ScGeSe (P4/nmm)
functional: GGA-PBEsol
cell volume per atom: 19 A^3/atom

SrZnBiSb (I4/mmm)
functional: PET-OMat-S (machine-learned potential)
cell volume per atom: 29 A^3/atom

HgZn₂CdTe₄ (I-4)
functional: HSEsol
cell volume per atom: 31 A^3/atom

Sc₂MgSe₄ (P-42m)
functional: HSE
cell volume per atom: 29 A^3/atom

Ca2Cu2Ga (Immm)
functional: r2SCAN+D3(BJ)-ATM
cell volume per atom: 20 A^3/atom

PtCaO₃ (P6₃22)
functional: DFT-LDA
cell volume per atom: 13 A^3/atom
expt.: PtCaO3 (Cmcm): volume 11.40 Å³/atom (diffraction)

Au₄Nb (I4/m)
functional: r²SCAN
cell volume per atom: 17 A^3/atom

PdIrGe₂ (Pmn2₁)
functional: GGA-PBEsol
cell volume per atom: 16 A^3/atom

CsClF₂ (C2/m)
functional: GGA-PBEsol
cell volume per atom: 28 A^3/atom

InCuBa₃ (C2/m)
functional: GGA-PBEsol
cell volume per atom: 40 A^3/atom

TiFeP (P-62m)
functional: r²SCAN
cell volume per atom: 12 A^3/atom

Hf2PdAg3 (P4mm)
functional: GGA-PBEsol
cell volume per atom: 17 A^3/atom

SrHN (Cmcm)
functional: SevenNet-0 (machine-learned potential)
cell volume per atom: 15 A^3/atom

CuGaO2 (Cmcm)
functional: SevenNet-l3i5 (machine-learned potential)
cell volume per atom: 11 A^3/atom
expt.: CuGaO2 (R-3m): volume 11.32 Å³/atom (diffraction)

Lu₄S₅O₃ (Cm)
functional: r2SCAN+D4
cell volume per atom: 19 A^3/atom

Sn3S4Se2 (R3)
functional: r2SCAN+D3(BJ)
cell volume per atom: 24 A^3/atom